Task: estimate the HSE06@PBE result for the (11-20) surface of wurtzite InP in P63mc (6.2 Å film).
Answer: calculated energy gap 1.90 eV
Experimentally, InP (P63mc) has a band gap of 1.42 eV (nanostructure, 300 K, photoluminescence).

Task: estimate the r2SCAN result for BiY$_2$O$_2$ in I4/mmm, no. 139.
Answer: E$_f$ -2.96 eV/atom

Q: What does MACE-MPA-0 (machine-learned potential) give for the point defect V$_{Ge}^{×}$ (site 2 of 4) in ordered Si$_{0.5}$Ge$_{0.5}$ in P1, no. 1 (Ge-rich environment, 32 atoms per supercell)?
A: The E$_f$ is 2.04 eV.

Q: What does PBE give for the (0001) surface of Sn in P63/mmc (7.7 Å film, hydrogen-capped) (remark: doubtful: the gap is so narrow that the bands may be crossed or inverted)?
A: The calculated lowest direct bandgap is 0.097 eV.
When bulk Sn (α, Fd-3m) is measured, the band gap is 0.0 eV (0 K).

Q: What does LDA give for Ga$_3$NAs$_2$ (11$\bar{2}$0) in P3m1, no. 156 (film thickness 5.6 Å)?
A: The calculated energy gap is 0.58 eV.

Task: estimate the PBE0@PBE result for a 2D sheet of 4H-SnS$_2$ (number of layers: 3).
Answer: ionisation energy 7.62 eV
As measured, SnS2 (P-3m1) has an ionisation energy of 6.44 eV (single crystal, 300 K, slight surface contamination, possible band bending, XPS).

Q: What does PET-OMat-S+D3(BJ) (machine-learned potential) give for a 2D sheet of skippenite (Bi$_2$Se$_2$Te) (1L nanosheet)?
A: The energy of cleavage is 0.35 J m⁻².

Q: What does HSE06@PBE give for BiCdS$_2$Br in C2/m, no. 12?
A: The calculated energy gap is 2.56 eV.

Task: estimate the MEAM (force field) result for the (001) surface of CoPd in C2/m (4.4 Å film).
Answer: surface energy σ 2.00 J m⁻²

Q: What does MEAM (force field) give for CsCl-type MnNi (110) (film thickness 6.1 Å)?
A: The surface energy σ is 1.34 J m⁻².

Q: What does vdW-DF-cx give for ordered Sc$_{0.8}$Al$_{0.2}$N (010) in Immm, no. 71 (film thickness 8.9 Å) (remark: doubtful: it includes the strain energy of another functional's geometry)?
A: The surface energy σ is 1.53 J m⁻².

Task: estimate the RPBE+D3 result for the point defect V$_{N}^{×}$ (site 8 of 8) in ordered Ge$_{0.5}$Si$_{2.5}$N$_4$ in Pm, no. 6 (simulation box of 28 atoms) (remark: doubtful).
Answer: cell spin magnetic moment 0.499 μB and highest spin magnetic moment among all atomic sites 0.098 μB

Q: What does PBEsol give for Hg$_2$CdS$_3$ (11$\bar{2}$0) in P3m1, no. 156 (film thickness 8.3 Å)?
A: The surface energy σ is 0.28 J m⁻².

Task: estimate the LDA result for the (10-10) surface of CoNi2Si6 in P-3m1 (6.5 Å film).
Answer: work function φ 4.97 eV

Q: What does r2SCAN+D3(BJ) give for ZnCuSe$_2$ in R3m, no. 160?
A: The calculated energy gap is 0.00 eV.

Task: estimate the PBE result for the (010) surface of Zn3STe2 in Cm (12.6 Å film).
Answer: E$_{vac}$ − E$_{CBM}$ 3.80 eV

Q: What does HSE06 give for InGaAs2 in P3m1?
A: The calculated largest eigenvalue gap in the neighborhood of the Fermi level is 0.548 eV and the calculated energy separation between the highest filled and lowest empty states is 0.548 eV.
Experimentally, Ga0.5In0.5As (alloy, F-43m) has a band gap of 0.75 eV.

Q: What does PBE give for SnPbTe$_2$ (11$\bar{2}$0) in R$\bar{3}$m, no. 166 (film thickness 9.0 Å)?
A: The E$_{vac}$ − E$_{CBM}$ is 3.90 eV.

Task: estimate the LDA result for wurtzite-derived MgGeN$_2$ (100) (film thickness 13.7 Å).
Answer: ionisation energy 5.11 eV

Q: What does PBEsol give for tetragonal PbTiO3 in P4mm?
A: The lattice constant a is 3.875 Å, the ρ$_{calc}$ is 7.998 g/cc, the mean nearest-neighbor separation is 1.999 Å and the avg. distance from Ti to its 5 NNs is 1.929 Å.
As measured, it has a = 3.902, c = 4.143 Å (tetragonal perovskite) and a density of 7.9 g/cm³ (single crystal).

Task: estimate the PBE result for Na$_4$OBr$_2$ (001) in I4/mmm, no. 139 (film thickness 7.3 Å).
Answer: E$_{vac}$ − E$_{CBM}$ 1.72 eV

Task: estimate the PBE result for Ga substituting for Be in BeCo in Pm-3m (1 in 16) (remark: doubtful).
Answer: cell spin magnetic moment 5.196 μB

Q: What does PBE give for GaAl$_3$ZnCdO$_8$ in P$\bar{1}$, no. 2?
A: The ρ$_{calc}$ is 5.101 g/cc, the mean nearest-neighbor separation is 1.892 Å, the lattice constant a is 5.851 Å, the lattice parameter b is 5.884 Å, the c lattice constant is 5.941 Å and the avg. distance from Ga to its 4 NNs is 2.025 Å.

Task: estimate the PBEsol result for NiAs$_2$ in Fm$\bar{3}$m, no. 225.
Answer: calculated energy gap 0.00 eV
In experiments on NiAs2 (β, rammelsbergite, marcasite type, Pnnm), the band gap is 0.05 eV (ceramic, thermal gap, approximate, from data at 400-500 K, resistivity vs temperature).

Q: What does PBE give for MgSiO$_3$ (100) in C2/m, no. 12 (film thickness 12.6 Å)?
A: The surface energy σ is 0.12 J m⁻².

Q: What does RPBE give for the (110) surface plane of clausthalite (PbSe) (film thickness 13.2 Å)?
A: The E$_{vac}$ − E$_{CBM}$ is 3.57 eV.
As measured, PbSe (Fm-3m) has an electron affinity of 4.2 eV.

Task: estimate the r2SCAN result for RhRu$_2$ in C2/m, no. 12.
Answer: shortest nearest-neighbor distance 2.629 Å

Q: What does MACE-MPA-0 (machine-learned potential) give for BiZn$_2$SbN$_4$ in I$\bar{4}$m2, no. 119 (remark: doubtful: it relaxed to a cell whose proportions differ from the given one's by over 8%)?
A: The highest zone-center phonon frequency of the computed cell is 430.5 cm^-1.

Task: estimate the PBE result for Sr2H3NO6 in P-62m.
Answer: mean atomic volume 11.7 A^3/atom
In the lab, Sr2H3NO6 (P-62m) shows a volume of 11.20 Å³/atom (293 K, diffraction).

Q: What does PBE give for ordered Sc$_{0.5}$In$_{0.5}$N in P4/mmm, no. 123?
A: The θ$_D$ from elastic constants is 602.3 K.

Q: What does PBEsol give for NbYO$_4$ in P2$_1$, no. 4?
A: The mean atomic volume is 11.8 A^3/atom.
In the lab, NbYO4 (C2/c) shows a volume of 12.36 Å³/atom (diffraction).

Task: estimate the rev-vdW-DF2 result for a sheet of graphite (C) in P63/mmc (1 layer).
Answer: energy of cleavage 0.36 J m⁻²